Simulation summary

1. otherwise clean Si(001)-2×1 with one Sb atom in the nearest like top site not bonded to the site, reaction Cl* + H* → HCl(g) (recombinative desorption) at the two atoms of one dimer (Si-Cl and Si-H), 2.36 nm² surface cell: transition-state theory on HSE06-D3(BJ)//r2SCAN+rVV10 (remark: r2SCAN+rVV10 missed its lab check on barriers; the products lie above the transition state; the saddle may be that of another motion) common logarithm of the reaction rate constant over the barrier (s⁻¹) at T = 400 °C -4.8, common logarithm of the reaction rate constant over the barrier (s⁻¹) at T = 600 °C -0.3, common logarithm of the reaction rate constant over the barrier (s⁻¹) at T = 800 °C 2.5, common logarithm of the reaction rate constant over the barrier (s⁻¹) at T = 1000 °C 4.4
2. otherwise H-covered Ge(110), reaction Al(CH3)3(g) → Al(CH3)2* + CH3* (dissociative adsorption) at two bonded surface atoms (bare Ge and bare Ge), 1.36 nm² cell: r2SCAN+rVV10 Al–Ge distance for the bond formed in the reaction, in the product 2.49 angstrom, C–Ge distance for the bond formed in the reaction, in the product 1.97 angstrom
3. Ta (space group Im-3m): DFT-PBEsol E_coh 8.93 eV per atom; vs observed: cohesive energy = 8.02 eV per atom (sublimation energy)
4. amorphous GaZnO_x (Ga/Zn = 5/1), O atom (bonded to 2 Ga; 3.75 Å from the defect) at interstitial H (charge +1; as a hydroxyl; nearest metals Ga at 2.5 Å, Zn at 2.6 Å, Ga at 2.8 Å, Ga at 3.4 Å and Zn at 3.5 Å): DFT-r2SCAN (remark: not checked against measurements; a learned potential made the glass; includes a lasting rearrangement of the glass; without the cell's charged background, about 0.2 eV higher per unit of positive charge; with the core hole its sign may differ) initial-state chemical shift of the O 1s binding energy from its mean in the defect-free film -0.69 eV, defect-induced initial-state shift in the O 1s binding energy of the same atom -0.03 eV
5. amorphous mixed oxide of indium, gallium and zinc in the atomic proportions 1:3:2, O atom (bonded to 1 In, 2 Ga and 1 Zn at 1.86 to 2.26 Å), pristine, quenched model 3: DFT-r2SCAN (remark: such values missed their lab check; a learned potential made the glass) ¹⁷O NMR quadrupolar coupling parameter C_Q -2.63 MHz, asymmetry parameter η of the electric field gradient tensor 0.40
6. gas-phase reaction GaMe2(OSiMe3) → GaMe2 + OSiMe3: PBE0-D3(BJ) (remark: not checked against measurements) bond dissociation enthalpy (BDE) at 298 K 453.7 kJ mol⁻¹, ΔS_rxn at 298 K and 1 bar 169 J/(mol K)
7. amorphous In-Ga-Zn oxide (In:Ga:Zn = 2:2:1), Ga atom (bonded to 4 O at 1.83 to 1.86 Å) (the 3rd highest in coupling of 3 such), defect-free, quenched sample 8: DFT-r2SCAN (remark: such values missed their lab check; a learned potential made the glass) ⁷¹Ga NMR quadrupolar coupling parameter C_Q -9.7 MHz, asymmetry parameter η of the electric field gradient tensor 0.46
8. gas-phase dissociative ionization e⁻ + Ir(cod) → Ir⁺ + cod + 2 e⁻, cod: 1,5-cyclooctadiene: PBE0-D3(BJ)//ωB97X-D3(BJ) (remark: not checked against measurements; includes a large, rough spin-orbit shift; a ground state's spin is unsure) thermochemical threshold E_th(0 K) 12.16 eV
9. gas-phase dissociative electron attachment e⁻ + PH2(OtBu) → PH(OtBu)⁻ + H: CCSD(T)//ωB97X-D3(BJ) (remark: not checked against measurements) thermochemical threshold E_th(0 K) 2.41 eV
10. ZnEt2 adsorbed on hydroxylated monoclinic HfO2(001), with 7.6 bridging OH per nm², coverage 0.95 per nm², intact: HSE06-D3//r2SCAN+rVV10 (remark: not checked against measurements) adsorption energy, defined as E(adsorbate/surface) − E(surface) − E(free adsorbate) -1.20 eV
11. aqueous cleavage of the B-O bond of B(OH)2-OPO(OH)2 (a cluster model of borophosphosilicate glass) by acid hydrolysis with H3O⁺, 3 extra explicit H2O, [etchant] = 1 M, associative pathway: ωB97M-V/SMD//B3LYP-D4 (remark: this method missed its lab check; probably too high, as the hydronium must stay beside the bond) maximum Gibbs energy rise from the reactants or any minimum to a later transition state at 25 °C 44.6 kJ mol⁻¹, base-10 logarithm of the per-bond Eyring rate in s⁻¹ at 25 °C and an etchant concentration of 1 mol L⁻¹ 5.0, log k_2 (Eyring, per bond, k_2 in M⁻¹ s⁻¹, 25 °C, infinite dilution) 5.0
12. the reaction CHCC(C)CHCHC* + O* → CCHCHC(C)CC* + OH* on Ir(211): harmonic transition-state theory on rev-vdW-DF2 (remark: this method missed its lab check on barriers) log10 k_fwd (s⁻¹ per site, unit coverages) at 200 °C -3.6, log10 k_fwd (s⁻¹ per site, unit coverages) at 300 °C -0.7, log10 k_fwd (s⁻¹ per site, unit coverages) at 400 °C 1.3, log10 of the site-normalized backward rate constant in s⁻¹ at unit coverages, 300 °C 1.9
13. cation-deficient wurtzite Al0.75Sc0.25N with 4.17% of cation sites vacant to compensate O on 12.5% of anion sites, zero pressure, one Al34Sc12N42O6 SQS: r2SCAN+rVV10 longitudinal bulk acoustic wave velocity along the c axis, open circuit 9.15 km s⁻¹
14. Rh(hfac)(CO)2/N2H4 thermal ALD process for Rh on Rh(111), doses: 10 Pa for 2 s then 100 Pa for 10 s, with 5 s purges, hfac: hexafluoroacetylacetonate: a mean-field microkinetic model on RPBE//rev-vdW-DF2 (worse than guessing on published processes) (remark: this model missed its lab check; the model has no sink for the precursor's carbon, so any that stays limits growth; no growth of Rh, with solid C favoured; that may be false, as this functional puts deposition too far uphill) net Rh gain per ALD cycle at a substrate temperature of 100 °C 0.00 atoms/nm²
15. CrB-type ZrSi, lattice parameters ordered b > a > c: DFT-r2SCAN cell parameter a 3.769 angstrom, b lattice parameter 9.945 angstrom, lattice parameter c 3.760 angstrom; vs observed: a = 3.752, b = 9.9, c = 3.749 Å (powder, Debye-Scherrer X-ray diffraction, on the paper's own axes)
16. single Ru atom on freestanding 1H-WS2 monolayer with one S vacancy in the top S layer, initial adsorption site, atom arriving from below: r2SCAN+rVV10 Q_B(Ru) 0.40 e, m_Hirshfeld(Ru) 1.40 Bohr magnetons, N↑ − N↓ 2 Bohr magnetons, r_min(Ru–S) 2.25 angstrom, r_min(Ru–W) 2.67 angstrom